Simulation summary

Compound  Symmetry  System  Method  Remark  Result  measured
rhombohedral FeH6Th  R-3m  Y atom occupying a Th lattice site (Y_Th), on 1 of 4 sublattice sites  HSE06  -  calculated largest eigenvalue gap in the neighborhood of the Fermi level 1.429 eV; calculated HOMO-LUMO gap 0.000 eV; total spin magnetic moment of the cell 1 μ_B; highest spin magnetic moment among all atomic sites 0.494 μ_B  -
beta-bismuth tantalate  -  Cr atom occupying a Bi lattice site (Cr_Bi) (site 1 of 2), on 1 of 4 sublattice sites  r2SCAN+rVV10  -  calculated largest eigenvalue gap in the neighborhood of the Fermi level 2.462 eV; calculated HOMO-LUMO gap 2.462 eV  undoped BiTaO4 (P-1): band gap 2.77 eV (powder, UV-visible diffuse reflectance)
CsNaMg2Sb2  P4mm  -  r2SCAN  -  calculated largest eigenvalue gap in the neighborhood of the Fermi level 1.291 eV; calculated HOMO-LUMO gap 1.291 eV  -
VSbO5  C2/c  -  r2SCAN+D3(BJ)-ATM  -  calculated largest eigenvalue gap in the neighborhood of the Fermi level 2.380 eV; calculated HOMO-LUMO gap 2.380 eV  -
triclinic Ba2LaO6Ru  P-1  Br atom occupying an O lattice site (Br_O) (site 3 of 3), on 1 of 18 sublattice sites  B1WC  not the ground state; doubtful  calculated largest eigenvalue gap in the neighborhood of the Fermi level 0.926 eV; calculated HOMO-LUMO gap 0.926 eV  -
tetragonal Cl2CsF2K  I4mm  -  PBEsol  -  calculated largest eigenvalue gap in the neighborhood of the Fermi level 2.984 eV; calculated HOMO-LUMO gap 2.984 eV  -
trigonal AlAsGa5N5  P3  neutral vacant Ga site (Va_Ga) (site 3 of 3), calculated in a cell of 36 atoms  r2SCAN0  -  calculated largest eigenvalue gap in the neighborhood of the Fermi level 1.289 eV; calculated HOMO-LUMO gap 0.920 eV; total spin magnetic moment of the cell 3 μ_B; highest spin magnetic moment among all atomic sites 0.640 μ_B  -
trigonal Bi11Ge3SeTe21  P31m  -  B3LYP  doubtful  calculated largest eigenvalue gap in the neighborhood of the Fermi level 0.738 eV; calculated HOMO-LUMO gap 0.738 eV  -
Cd3Zn2Se4Te  R3m  neutral Zn vacancy (next to 4 Se), 40-atom cell  B3PW91  doubtful: the moment doesn't fit the electron count, so bands are partly filled on this k-mesh  calculated largest eigenvalue gap in the neighborhood of the Fermi level 0.881 eV; calculated HOMO-LUMO gap 0.000 eV; total spin magnetic moment of the cell 1 μ_B; highest spin magnetic moment among all atomic sites 0.203 μ_B  -
tetragonal K2Na2SeTe  P4mm  -  r2SCAN+D4+SOC  -  calculated largest eigenvalue gap in the neighborhood of the Fermi level 2.312 eV; calculated HOMO-LUMO gap 2.312 eV  -
triclinic CaCrO7P2  P-1  neutral vacant O site (Va_O) (site 1 of 7), calculated in a cell of 44 atoms  LDA  not the ground state  calculated largest eigenvalue gap in the neighborhood of the Fermi level 0.708 eV; calculated HOMO-LUMO gap 0.708 eV  -
Tl6SBr4  P4/mnc  neutral S vacancy, 44-atom cell  r2SCANh  doubtful  calculated largest eigenvalue gap in the neighborhood of the Fermi level 1.317 eV  -
monoclinic Cd2SeTe  Pm  neutral vacant Te site (Va_Te) (site 1 of 3), calculated in a cell of 24 atoms  HSE06  -  calculated largest eigenvalue gap in the neighborhood of the Fermi level 1.541 eV; calculated HOMO-LUMO gap 1.541 eV  -
CdZn5S6  R3  neutral S interstitial, 24-atom cell  r2SCAN  -  calculated largest eigenvalue gap in the neighborhood of the Fermi level 2.322 eV; calculated HOMO-LUMO gap 2.322 eV  -
trigonal Al4In3N8Sc  P3m1  -  HSE06  -  calculated largest eigenvalue gap in the neighborhood of the Fermi level 1.897 eV; calculated HOMO-LUMO gap 1.897 eV  -
Mg3MnN3  P3  neutral Mn-on-Mg antisite, 42-atom cell  MGGAC  -  calculated largest eigenvalue gap in the neighborhood of the Fermi level 0.891 eV; calculated HOMO-LUMO gap 0.891 eV  -
triclinic Cd5S2Te4Zn  P1  -  HSE06  -  calculated largest eigenvalue gap in the neighborhood of the Fermi level 1.378 eV; calculated HOMO-LUMO gap 1.378 eV  -
monoclinic Al5As2P3  C2  -  r2SCAN  -  calculated largest eigenvalue gap in the neighborhood of the Fermi level 1.843 eV; calculated HOMO-LUMO gap 1.843 eV  -
rhombohedral lanthanum aluminate  R-3c  Be atom occupying an Al lattice site (Be_Al), on 1 of 8 sublattice sites  r2SCAN  -  calculated largest eigenvalue gap in the neighborhood of the Fermi level 4.351 eV; calculated HOMO-LUMO gap 0.000 eV  undoped LaAlO3 (perovskite, R-3c): band gap 5.6 eV
RbBS3  P21/c  Cs substituting for Rb, 1 in 8  r2SCANh  -  calculated largest eigenvalue gap in the neighborhood of the Fermi level 3.435 eV; calculated HOMO-LUMO gap 3.435 eV  -
Zr4SnSe10  -  neutral Se vacancy (site 1 of 5) in a sheet, 30-atom cell  HSE06  -  calculated largest eigenvalue gap in the neighborhood of the Fermi level 0.902 eV; calculated HOMO-LUMO gap 0.262 eV  -
trigonal Cu2GeS4Sr  P3221  -  r2SCAN  -  calculated largest eigenvalue gap in the neighborhood of the Fermi level 1.527 eV; calculated HOMO-LUMO gap 1.527 eV  Cu2GeS4Sr (trigonal): band gap 2.8 eV
trigonal Cd2CsP2Rb  P-3m1  Ge atom occupying a P lattice site (Ge_P), on 1 of 8 sublattice sites  HSE06  -  calculated largest eigenvalue gap in the neighborhood of the Fermi level 0.403 eV; calculated HOMO-LUMO gap 0.000 eV  -
MgZn3STe3  Amm2  neutral Mg vacancy, 32-atom cell  HISS  -  calculated largest eigenvalue gap in the neighborhood of the Fermi level 0.935 eV; calculated HOMO-LUMO gap 0.000 eV; total spin magnetic moment of the cell 2 μ_B; highest spin magnetic moment among all atomic sites 0.287 μ_B  -